Calculated properties

* Fe3Te2 in Ibam: r²SCAN+rVV10 calculated E$_g$ (with SOC) 0.00 eV
* rhombohedral Tm$_6$BiO$_{12}$ in #148: r2SCAN (remark: 4f levels left out) calculated E$_g$ (with SOC) 0.00 eV
* rhombohedral ordered LaTe$_{0.75}$S$_{0.25}$ in #166: r²SCAN+rVV10 calculated E$_g$ (with SOC) 0.00 eV
* orthorhombic LaAuZn$_2$Ge in #44: r2SCAN calculated E$_g$ (with SOC) 0.00 eV
* Hf2ZrPd2Cu2As4 in Pm: r2SCAN calculated E$_g$ (with SOC) 0.00 eV
* monoclinic Na$_3$CeSn$_2$S$_6$ in #12: r2SCAN calculated E$_g$ (with SOC) 0.00 eV
* LaAu6In2 in Immm: r2SCAN calculated E$_g$ (with SOC) 0.00 eV
* orthorhombic TiSbTe in #71: HSE06 calculated E$_g$ (with SOC) 0.00 eV
* monoclinic Tl$_3$Np$_2$ZrS$_6$ in #12: r²SCAN+rVV10 calculated E$_g$ (with SOC) 0.00 eV
* trigonal Ge$_2$Te$_3$ in #162: HSE06 calculated E$_g$ (with SOC) 0.00 eV
* Sr3Au2Zn4 in C2/m: r2SCAN calculated E$_g$ (with SOC) 0.00 eV
* orthorhombic TaNiS$_5$ in #63: HSE06 calculated E$_g$ (with SOC) 0.00 eV
* tetragonal TaRhZn$_2$ in #99: r2SCAN calculated E$_g$ (with SOC) 0.00 eV
* tetragonal Sc$_2$Pt$_9$Bi in #123: r2SCAN calculated E$_g$ (with SOC) 0.00 eV
* orthorhombic AuSb$_2$ in #63: r²SCAN+rVV10 calculated E$_g$ (with SOC) 0.00 eV; vs expt.: AuSb2 (Pa-3): band gap 0 eV (a metal, no gap)
* orthorhombic SrPtGa$_3$ in #63: r2SCAN calculated E$_g$ (with SOC) 0.00 eV
* monoclinic Ca$_2$GaSbP in #11: HSE06 calculated E$_g$ (with SOC) 0.00 eV
* LaIrSiP in P4/nmm: r2SCAN calculated E$_g$ (with SOC) 0.00 eV
* monoclinic Ca$_8$In$_2$Sn in #12: r2SCAN calculated E$_g$ (with SOC) 0.00 eV
* YRh4Sn in F-43m: r2SCAN calculated E$_g$ (with SOC) 0.00 eV
* trigonal Ba$_6$PtN in #162: r²SCAN+rVV10 calculated E$_g$ (with SOC) 0.00 eV
* Hf3TiC4 in Pm-3m: r2SCAN calculated E$_g$ (with SOC) 0.00 eV
* orthorhombic Hf$_2$Rh$_2$Al in #71: r2SCAN calculated E$_g$ (with SOC) 0.00 eV
* rhombohedral Ac$_6$BiO$_{12}$ in #148: r2SCAN calculated E$_g$ (with SOC) 0.00 eV